Simulation summary

r2SCAN meta-GGA predicts that Mg4CuAl (I422) has a lattice parameter along the a axis of 6.747 Å, a cell length c of 5.084 Å, a crystal density of 2.694 g/cm³, a mean NN distance of 2.740 Å and a mean bond length at the Al site for 10-fold coordination of 2.779 Å.
rVV10 predicts that hexagonal GaS (remark: without LO-TO splitting) has an ω_max(Γ) of 343 cm^-1. When it is measured, the highest zone-centre phonon is 359 cm⁻¹ (layered hexagonal, Raman spectroscopy).
TASK gives Cd2TiSe2S2 (Fmm2) a directionally averaged hole effective mass (harmonic mean) of 0.946 m_0.
DFT (PBEsol) gives K2InBiI5Br (P1) an incompressibility of 14 GPa.
r2SCAN+D4 gives FrRbLuInI6 (F-43m) a volume of 48 Å³/atom.
HSE06 hybrid DFT gives CaCl4 (P-1) a calculated energy band gap of 4.0 eV.
HSE06 hybrid DFT gives orthorhombic tridymite (SiO2) (C2221) a lattice parameter along the a axis of 5.029 Å, a b lattice parameter of 8.853 Å, a cell length c of 8.353 Å, a crystal density of 2.146 g/cm³, a mean NN distance of 1.605 Å and a shortest O–X distance (X in the first shell) of 1.602 Å. When it is measured, a = 5.034, b = 8.755, c = 8.212 Å (diffraction, on the paper's own axes) and the density is 2.26 g/cm³ (α-tridymite, natural mineral).
HSE06 hybrid DFT predicts that Zn2SSe (I-42d) has a calculated energy band gap of 2.8 eV.
r2SCAN meta-GGA gives Ca2LaNbO6 (R3) (at p = 4 GPa) an εs of 19. In experiments on Ca2LaNbO6 (P21/c) at ambient pressure, the static permittivity is 23 (ceramic, at microwave frequency).
r2SCAN meta-GGA predicts that Al3AsSb2 (P3m1) (at p = 1 GPa) has a volume of 27 Å³/atom.
HSE06 hybrid DFT predicts that Pb5S2Se2Te (R3m) (+1% uniaxial strain along [0001]) has a lattice parameter along the a axis of 4.338 Å, a cell length c of 53.88 Å, a crystal density of 7.860 g/cm³, a mean NN distance of 3.054 Å, a shortest Te–X distance (X in the first shell) of 3.212 Å and a distance from Te to its farthest first-shell neighbor of 3.228 Å.
LDA+SOC gives t-HfO2 ((110)-plane biaxial strain: -1.5%) an energy relative to the unstrained structure of 8.241 meV atom⁻¹ and a mean in-plane normal stress in the tension-positive convention of -8.120 GPa.
r2SCAN meta-GGA gives WSi (P4/nmm) (+1% [100] uniaxial strain) a volume of 14 Å³/atom.
DFT (PBEsol) gives Zn2GeO4 (I-42m) (constrained to the Zn2SiO4 lattice) a lowest zone-center optical phonon frequency (negative if imaginary) of 134.4 cm^-1, a mean electronic dielectric constant ε∞ of 3.740, a static refractive index n(0) averaged over directions of 1.934 and a birefringence Δn (ne − no) of 0.005. As measured, unstrained Zn2GeO4 (hexagonal, R-3) has a refractive index of 1.769 (at 589 nm, in the basal plane).
GW (G0W0@r2SCAN) gives BaCN2 (R-3m) ((0001)-plane biaxial strain: +1%) a calculated min. direct gap of 5.717 eV.
RS-DDH gives Na2YScTe4 (P2/m) a calculated energy band gap of 1.7 eV.